Calculated properties

Crystal	Symmetry	Method	Volume [Å³/atom]	experiment
RaTiGe3O9	P-6c2	DFT-r2SCAN	15.0	-
CoP2	P2_1/c	DFT-r2SCAN	12.9	-
C24H16Cl2Cu2N2O2	P-1	r2SCAN+rVV10	9.9	volume = 10.39 Å³/atom (293 K, diffraction)
RbCuVTe3	P2_1/m	r2SCAN+rVV10	29.0	-
Fe5RhPd4	P4/mmm	DFT-r2SCAN	13.7	-
C22H16F6N4O8S2U	P-1	r2SCAN+rVV10	10.6	-
AgAsP2Se6	R-3	r2SCAN+rVV10	24.4	-
Ti2PdIn	P4/mmm	DFT-r2SCAN	17.2	-
RbPbCl3	R-3	r2SCAN+rVV10	35.3	-
Ti6RhPd	Cmmm	DFT-r2SCAN	16.0	-
orthorhombic Cr7C3	-	DFT-r2SCAN	9.4	volume = 9.63 Å³/atom (diffraction)
TaCoRuRh	Pmmm	DFT-r2SCAN	13.8	-
Ce3ONSe2	C2/m	DFT-r2SCAN	22.8	-
HfCo4B	P6/mmm	DFT-r2SCAN	11.4	-
RbYCu2Sb2	P-3m1	r2SCAN+rVV10	26.2	-
Rb2SrF4	Pbca	DFT-r2SCAN	22.1	-